Calculated properties

formula  symmetry  system  functional  result  measured
K3Li2Be6F17 (potassium lithium beryllium fluoride)  R-3, No. 148  -  r2SCAN+rVV10  volume 13.2 Å³ per atom  -
LiMn4GaSe6 (lithium manganese gallium selenide)  P6_3, No. 173  -  HSE06  E_f -1.05 eV per atom  -
C1 Si1  P4_2/mnm, No. 136  -  PBE  E_f -0.12 eV per atom  C1 Si1 (cubic, beta, F-43m): formation enthalpy = -65.3 kJ/mol, or -0.338 eV/atom (298.15 K)
Cr1 Mn2 O6 Sb1  R3, No. 146  start: r²SCAN  DFT (r2SCAN)  band gap of the r2SCAN starting point for G0W0 1.69 eV  -
Cl2 Ge1 Y2  Pmmn, No. 59  -  HSEsol  volume 26.5 Å³ per atom  -
LiCoNi2N (lithium cobalt nickel nitride)  P4/mmm, No. 123  -  r2SCAN  total magnetic moment per atom 0.49 Bohr magnetons per atom  -
RbScTe2 (rubidium scandium telluride)  R-3m, No. 166  -  HSE06  theoretical band gap E_g 1.65 eV  -
Cr1 Cu1 O5 P1  C2/c, No. 15  -  r2SCAN  ρ 4.48 g/cc; energy relative to the most stable decomposition products 12 meV/atom; cohesion energy 5.14 eV per atom  -
YCu2As2 (yttrium copper arsenide)  Pnma, No. 62  -  r2SCAN  volume 18.1 Å³ per atom  -
AgCoF5 (silver cobalt fluoride)  C2/c, No. 15  -  r2SCAN  volume 13.7 Å³ per atom  volume = 13.41 Å³/atom (293 K, diffraction)
Cl6 O1 P2  P-1, No. 2  -  r2SCAN+rVV10  E_f -1.09 eV per atom  -
CoGaAl2O6 (cobalt gallium aluminum oxide)  R3, No. 146  -  PET-OMAD, Reuss's bound at 300 K (on a structure that the potential relaxed and DFT didn't)  Reuss bulk modulus at 300 K from a machine-learning interatomic potential 228 GPa  -
HoRh  Pm-3m  -  PBE  bulk elastic modulus 114 GPa  -
LuBiO4  C2/c  -  PBE  bulk elastic modulus 129 GPa  -
ZnMnF4  I41md  -  r2SCAN+U  volume 12.3 Å³ per atom  -
Ba1 O7 S2  C2, No. 5  -  DD-r2SCANH with spin-orbit coupling  difference between the lowest direct and fundamental band gaps (E_dir − E_g) in DD-r2SCANH 0.10 eV  -